First-principles data

MoN (space group P6₃/mmc, no. 194), ε_[0001] = +0.5%, uniaxial / r2SCAN+D3(BJ) / calculated electronic band gap: 0.00 eV [experimental value: unstrained MoN (hexagonal, ordered, P63mc): band gap = 0 eV (a metal, no gap)]
CsAlS₂ (space group C2/c, no. 15) / GW (G₀W₀@HSE06) / calculated electronic band gap: 5.60 eV
Zr2VZn (space group P4/mmm) / DFT-PBEsol / enthalpy of formation: -0.06 eV/atom
HfThBr₈ (space group I4̄m2, no. 119), fixed HfThCl₈ cell / DFT-HSE06 / softest optical mode frequency at q = 0 (negative if unstable): -48.99 1/cm
Mo₄CuPt₃ (space group Amm2, no. 38) / DFT-PBEsol / bulk modulus K: 284 GPa
beta-MoSi₂ (space group P6₂22, no. 180), (101̄0) in-plane biaxial strain of +2.4%, no out-of-plane cell relaxation / DFT-PBEsol / E_strained − E_unstrained: 25.26 meV atom⁻¹ / mean in-plane normal stress in the tension-positive convention: 12.03 GPa
PbCd₃Se₃S (space group Cm, no. 8) / DFT-HSE06 / calculated electronic band gap: 2.07 eV
Sn2CuIn (space group P4/mmm) / DFT (LDA) / softest optical mode frequency at q = 0 (negative if unstable): -56.10 1/cm
WAlSe₃S (space group Amm2, no. 38) / DFT-r2SCAN / Se–neighbour distance averaged over the 3 closest atoms: 2.560 Å
PbCd₃S₄ (space group Cm, no. 8) / DFT-r2SCAN / mean atomic volume: 26.1 A^3/atom
AgIn₂PSe₂ (space group I4̄m2, no. 119) / DFT-HSE06 / calculated electronic band gap: 0.88 eV
Sc₂Ti₄C₃ (space group C2/m, no. 12) / DFT-PBEsol / N(E) within ~0.2 eV of EF: 0.676 states/eV per atom / VRH shear modulus G: 71.30 GPa / E_VRH: 177.8 GPa / isotropic Poisson ratio (VRH): 0.247 / longitudinal sound speed in the polycrystalline material: 7.153 km/s / aggregate shear-wave velocity VS: 4.148 km/s
TaRuIrCu (space group Pmmm, no. 47) / SOGGA / mean atomic volume: 13.9 A^3/atom
Sc₂SnSb (space group R3̄m, no. 166), fixed Sc₂SnAs cell / DFT-r2SCAN (remark: without LO-TO splitting) / highest Γ-point phonon frequency: 289 1/cm
Ag₂GeS₃ (space group Cmc2₁, no. 36) / DFT-r2SCAN / enthalpy of formation: -0.32 eV/atom [experimental value: formation enthalpy = -198 kJ/mol (298 K, EMF)]
BeZn₄S₅ (space group I4̄m2, no. 119) / DFT-HSE06 / calculated minimum direct band gap: 3.775 eV
ordered Ca₃Si₀.₅Ge₀.₅O (space group Imm2, no. 44) / DFT (LDA) / calculated electronic band gap: 0.00 eV [experimental value: Ca3Si0.5Ge0.5O (alloy, Pnma): band gap = 0.84 eV (diffuse reflectance)]
SrRuZnH₆ (space group R3m, no. 160) / DFT-HSE06 (remark: without LO-TO splitting) / highest Γ-point phonon frequency: 1944 1/cm
Ba₂La₄S₅O₃ (space group Cm, no. 8) / r2SCAN+D4 / electron effective mass: 0.65 m0
CoPt3Al4 (space group R3), at 6 GPa / r2SCAN-L / mean atomic volume: 13.6 A^3/atom
Sr₂IrRhIn₄ (space group Amm2, no. 38) / PET-OMat-S (machine-learned potential) / enthalpy of formation: -0.45 eV/atom
ScPt₂Zn (space group P4/mmm, no. 123) / MS-PBEl / enthalpy of formation: -0.96 eV/atom
Ti4RhCu (space group Cmmm) / DFT-PBEsol / bulk modulus K: 157 GPa
Sc2Ni2Te (space group P-6m2) / DFT-PBEsol (remark: without LO-TO splitting) / highest Γ-point phonon frequency: 272 1/cm
Sr₂ZnO₂I₂ (space group C2/m, no. 12) / DFT-PBEsol / static εr: 12.1
ordered Sn₀.₅Si₀.₅O₂ (space group Cmmm, no. 65) / HSE06+BSE / refractive index at 589 nm including excitonic effects: 1.957
Ga2Sc3N5 (space group R3m) / r2SCAN+D3(BJ)-ATM / electron effective mass: 0.25 m0
CoZrF6 (space group R-3), at 3 GPa / DFT-PBEsol / softest optical mode frequency at q = 0 (negative if unstable): 117.9 1/cm
La₂YO₃ (space group P3̄m1, no. 164) / DFT-HSE06 / N(E) within ~0.2 eV of EF: 0.408 states/eV per atom / VRH shear modulus G: 72.52 GPa / E_VRH: 184.4 GPa / single-crystal elastic constant C11: 234.7 GPa / single-crystal elastic constant C12: 64.67 GPa / single-crystal elastic constant C13: 108.5 GPa
Zr₄CO₃ (space group Pm3̄m, no. 221) / HISS+SOC / mean atomic volume: 12.0 A^3/atom
RuCuNiAl₃ (space group P3m1, no. 156) / DFT-PBEsol / softest optical mode frequency at q = 0 (negative if unstable): 130.9 1/cm / phonon contribution to the basal-plane electrical resistivity at 300 K: 17.23 μΩ-cm / ρph(300 K) along c: 17.41 μΩ-cm / electron-phonon interaction constant lambda: 0.487 / electron mean free path λ (300 K): 7.514 nm
Na₂LaBiTeS₃ (space group Pm, no. 6), ε_[001] = +0.5%, uniaxial / DFT-r2SCAN / a-axis length: 7.338 Å / length of lattice vector b: 4.233 Å / c-axis lattice parameter: 7.446 Å / mass per unit volume: 4.745 g cm⁻³ / average nearest-neighbor distance: 2.877 Å / minimum first-shell distance around Bi: 2.812 Å